Calculated properties

TaIrSi in Pnma
functional: DFT (PBE)
volume: 15.0 Å³ per atom
lab value: volume 14.64 Å³/atom (diffraction)

TiBr<sub>4</sub> (titanium tetrabromide) in P2/c
functional: PBE+D3(BJ)
volume: 29.3 Å³ per atom
lab value: TiBr4 (Pa-3): volume 35.67 Å³/atom (diffraction)